Calculated properties

Cd$_2$MnO$_4$ (Fmmm), P = 7.5 GPa by LDA → largest spin moment on one atom 2.552 μB
Sn2SSe, sheet by LDA → ionization potential 4.60 eV
BaScSiH (P-6m2) by PET-OMat-S (machine-learned potential) → shear modulus (Hill average) 25.79 GPa, Young's modulus (Hill average) 64.94 GPa, Poisson's ratio (Hill average) 0.259, longitudinal speed of sound in a polycrystal 4.533 km/s, transverse speed of sound in a polycrystal 2.584 km/s, elastic Debye temperature 301.9 K
Au$_3$In$_2$Ag (C2/m) by PET-OMat-S (machine-learned potential) (remark: without LO-TO splitting) → top optical phonon 144 cm⁻¹
ZrHf$_3$O$_8$ (P$\bar{4}$m2), constrained to the ZrTi$_3$O$_8$ lattice by PBEsol → mean electron mass 0.54 electron masses
alpha-MoB2 (P6/mmm) by vdW-DF-cx → volume 8.7 Å³ per atom [experiment: volume = 8.27 Å³/atom (diffraction)]
Ba$_3$Ti$_2$SnO$_9$ (Cmmm), P = 10 GPa by r2SCAN → longest distance from Ba to its first shell of neighbours 2.849 Å, change in volume -5.035 %
Na$_6$CTe (P$\bar{6}$m2) by PBEsol → density 2.311 g/cm³, mean distance to the nearest neighbour 2.690 Å, lattice constant a 5.033 Å, lattice constant c 9.090 Å, mean distance from the Te site to its 11 nearest neighbours 3.318 Å
Pt2PdNiGe4 (Pm) by WC → density of states within about 0.2 eV of the Fermi level 0.290 states/eV per atom
HfZr$_3$ (P6$_3$/mmc) by PET-OMAD-S (machine-learned potential) → volume 22.3 Å³ per atom
NiFe (R-3m) by PBEsol → net moment 1.61 μB per atom [experiment: Fe0.5Ni0.5 (alloy, Fm-3m): saturation moment per atom = 1.56 μB (single crystal, 300 K, disordered, volume magnetization)]
NbAs (I41md) by rev-vdW-DF2 → energy of formation -0.64 eV per atom
NaCl-type LaAs, biaxially strained by +4.5% in the (001) plane by PBE → volume 32.0 Å³ per atom [experiment: unstrained LaAs (Fm-3m): volume = 29.09 Å³/atom (diffraction)]
SnSe$_2$ (I$\bar{4}$2d) by PBE → density 4.426 g/cm³, mean distance to the nearest neighbour 2.576 Å, lattice constant a 6.299 Å, lattice constant c 10.46 Å, mean distance from the Sn site to its 4 nearest neighbours 2.576 Å [experiment: SnSe2 (trigonal, P-3m1): density = 6.01 g/cm³]
ZrW$_3$Si$_8$ (Cm) by PBEsol → energy of formation -0.21 eV per atom
KSe (P$\bar{6}$2m) by PBEsol (remark: without LO-TO splitting) → top optical phonon 261 cm⁻¹